DFT results

intermetallic YNi2CuGa4 (space group No. 166) by DFT-PBEsol → V/N 15.0 A^3/atom
ordered In0.5Ga0.5Te0.25S0.75 (space group No. 42) by DFT-r2SCAN → V/N 25.8 A^3/atom
Ba2CuAuO4 (space group P4/mmm) by DFT-r2SCAN → V/N 16.8 A^3/atom
intermetallic Eu2Ca4Sn5Pb3 (space group No. 5) by DFT-r2SCAN → V/N 31.9 A^3/atom
Mg2Au3Hg4 (space group C2/m) by DFT-PBEsol → V/N 19.2 A^3/atom
niobium sulfide (Nb2S) (space group No. 12) by DFT-r2SCAN → V/N 17.7 A^3/atom
intermetallic CuRu4Ni3 (space group No. 10) by DFT-r2SCAN → V/N 12.3 A^3/atom
tetragonal YC2 (space group I4/mmm) by DFT-r2SCAN → V/N 13.9 A^3/atom [measured: volume 13.95 Å³/atom (diffraction)]
PSY (space group No. 129) by SG4 → V/N 18.5 A^3/atom
BaSrInGaO5 (space group Cm) by MACE-MPA-0 (machine-learned potential) → V/N 15.8 A^3/atom
Mg2La4IrRh5Ga8 (space group Fmm2) by DFT-PBEsol → V/N 19.1 A^3/atom
titanium niobium sulfide (Ti3NbS8) (space group No. 164) by r²SCAN+D3(BJ) → V/N 19.0 A^3/atom
InSbSe3 (space group No. 62) by DFT-PBEsol → V/N 26.5 A^3/atom
hafnium molybdenum silicide (HfMoSi4) (space group No. 123) by PET-MAD-S 1.6 (machine-learned potential) → V/N 14.5 A^3/atom
intermetallic NiAgCu3 (space group No. 160) by PET-OMat-S (machine-learned potential) → V/N 12.8 A^3/atom
intermetallic Ti8CoNi3 (space group No. 12) by DFT-PBEsol (remark: doubtful: it relaxed to a cell whose proportions differ from the given one's by over 8%) → V/N 14.0 A^3/atom